Zr2PdMn3Al2 (P3m1), +1.6% biaxial strain in the (10-10) plane; DFT-PBEsol; near-Fermi-level density of states (DOS, window half-width ≈ 0.2 eV): 1.048 states/eV per atom; spin polarization near the Fermi level: -31.12 %; highest spin moment of any atom: 3.038 μ_B; strain energy per atom: 3.785 meV/atom; average in-plane stress (tensile positive): 2.430 GPa
Pt2Al3 (P63/mmc), at 9 GPa; DFT-PBEsol; atomic volume: 16.0 Å3/atom
Ti5Ga2N3 (R-3m), at 4 GPa; PET-OMat-S (machine-learned potential); atomic volume: 12.2 Å3/atom
Co2ZrSi2 (I4/mmm), -1.5% biaxial strain in the (100) plane; DFT-HSE06; near-Fermi-level density of states (DOS, window half-width ≈ 0.2 eV): 0.282 states/eV per atom
Ag2CuAsO4 (P1); DFT-HSE06; atomic volume: 14.1 Å3/atom
B3 BeS, -2% biaxial strain in the (001) plane; SevenNet-l3i5 (machine-learned potential); atomic volume: 14.2 Å3/atom
rhombohedral Al4C3; PET-OMAD-S (machine-learned potential); atomic volume: 11.5 Å3/atom; vs measured: volume = 11.42 Å³/atom (diffraction)
ZrVS2Se2 (P-6m2); rMS-RPBEl; net magnetic moment μ: 0.18 μB/atom
TiFe4Ir (F-43m), +1.2% uniaxial strain along [001]; PBEsol+DMFT; largest screened d-shell local moment in the paramagnetic phase: 1.137 μ_B; largest instantaneous d-electron local moment: 2.061 μ_B; effective mass enhancement: 2.564
CrCoGe (P-62m); MS-PBEl; calculated band-gap energy: 0.00 eV
Hg3PdGa2Al3 (P-62m); PET-MAD-S 1.6 (machine-learned potential); enthalpy of formation: -0.02 eV per atom
Mn3Si4 (I4/mmm), no spin; DFT (LDA); near-Fermi-level density of states (DOS, window half-width ≈ 0.4 eV): 0.642 states/eV per atom